First-principles data

Compound & Space group & System & Theory & Result & observed \\
\hline
InCsO$_2$ & R-3m & - & hybrid DFT (HSE06) & calculated E$_g$^dir 3.61 eV & - \\
BePtSe3 & Pm & - & r2SCAN+rVV10 & calculated E$_g$^dir 1.03 eV & - \\
KCN & C2/m & - & DFT (r2SCAN) & calculated E$_g$^dir 3.47 eV & - \\
Cu2SnPS4F & P21 & - & r2SCAN+rVV10 & calculated E$_g$^dir 1.30 eV & - \\
AlN & P63/mmc & - & hybrid DFT (HSE06) & calculated E$_g$^dir 6.69 eV & AlN (F-43m): smallest direct gap 5.93 eV (film, spectroscopic ellipsometry) \\
Cu$_2$Mn$_6$MgBa$_3$As$_6$Te$_2$ & Imm2 & - & hybrid DFT (HSE06) & calculated E$_g$^dir 0.53 eV; calculated E$_g$ (with SOC) 0.53 eV & - \\
MgB$_2$C$_6$ & P2$_1$/c & - & hybrid DFT (HSE06) & calculated E$_g$^dir 0.54 eV & - \\
BaAlO$_4$ & C222$_1$ & - & DFT (r2SCAN) & calculated E$_g$^dir 0.48 eV & - \\
CaRu2Se5 & Pca21 & - & DFT (r2SCAN) & calculated E$_g$^dir 0.61 eV & - \\
FeMoO3 & C2/m & - & hybrid DFT (HSE06) & calculated E$_g$^dir 1.06 eV; volumetric mass density 5.72 g/cm³ & - \\
ZrScY$_2$O$_5$N & P1 & - & hybrid DFT (HSE06) & calculated E$_g$^dir 4.87 eV & - \\
Bi$_2$PbCaO$_8$ & P2 & - & hybrid DFT (HSE06) & calculated E$_g$^dir 1.26 eV & - \\
In2S3 & R3m & no spin & r2SCAN+rVV10 & calculated E$_g$^dir 1.66 eV & In2S3 (β, I41/amd): smallest direct gap 2.03 eV (300 K, optical) \\
RuMg$_3$O$_5$ & Cmme & - & r2SCAN+U & calculated E$_g$^dir 1.93 eV & - \\
Mn$_{11}$As$_4$Te$_5$ & Cmme & - & hybrid DFT (HSE06) & calculated E$_g$^dir 1.55 eV & - \\
Mo$_2$ZrN$_4$ & Pbcm & - & DFT (r2SCAN) & calculated E$_g$^dir 1.07 eV & - \\
ZrF$_2$ & P6$_3$/mmc & - & hybrid DFT (HSE06) & calculated E$_g$^dir 2.99 eV & - \\
Zr4Sb2O11 & C2/c & - & hybrid DFT (HSE06) & calculated E$_g$^dir 2.88 eV; calculated E$_g$ (with SOC) 2.87 eV & - \\
CuAsTeSe & P3m1 & - & hybrid DFT (HSE06) & calculated E$_g$^dir 1.03 eV & - \\
Sr$_5$Ba$_2$Na$_2$Si$_{16}$ & P1 & - & hybrid DFT (HSE06) & calculated E$_g$^dir 1.44 eV; calculated E$_g$ (with SOC) 1.27 eV & - \\
MoFeSi$_2$N$_4$F$_2$ & Cm & - & hybrid DFT (HSE06) & calculated E$_g$^dir 0.70 eV & - \\
Al$_2$O$_5$C & P2$_1$/c & - & r2SCAN+rVV10 & calculated E$_g$^dir 5.55 eV & - \\
VPd$_2$O$_6$ & P4$_2$/mnm & - & hybrid DFT (HSE06) & calculated E$_g$^dir 1.41 eV & - \\
wolframite-type InVO4 & P2/c & - & DFT (r2SCAN) & calculated E$_g$^dir 1.98 eV & - \\
AlGeSe & P-3m1 & - & hybrid DFT (HSE06) & calculated E$_g$^dir 1.42 eV; calculated E$_g$ (with SOC) 1.04 eV & - \\
LiLa2MoO6 & P21/c & - & hybrid DFT (HSE06) & calculated E$_g$^dir 1.64 eV; volumetric mass density 6.29 g/cm³; energy relative to competing phases 28 meV atom⁻¹ & - \\
CsGa3Te8Cl12 & R32 & - & hybrid DFT (HSE06) & calculated E$_g$^dir 2.28 eV; calculated E$_g$ (with SOC) 2.00 eV & - \\
YRhO3 & Pnma & - & hybrid DFT (HSE06) & calculated E$_g$^dir 2.63 eV; calculated E$_g$ (with SOC) 2.61 eV & - \\
MoZn$_2$O$_5$ & C2/c & - & DFT (r2SCAN) & calculated E$_g$^dir 2.64 eV & - \\
Ba$_3$SiB$_4$F$_{22}$ & P1 & - & DFT (r2SCAN) & calculated E$_g$^dir 8.91 eV & - \\
RuCoBO$_5$ & C2/c & - & r2SCAN+U & calculated E$_g$^dir 1.04 eV & - \\
bixbyite Ti2O3 & Ia-3 & - & r2SCANh & calculated E$_g$^dir 0.76 eV; volumetric mass density 4.39 g/cm³; energy relative to competing phases 9 meV atom⁻¹ & Ti2O3 (corundum, R-3c): density 4.574 g/cm³ (298 K, X-ray diffraction) \\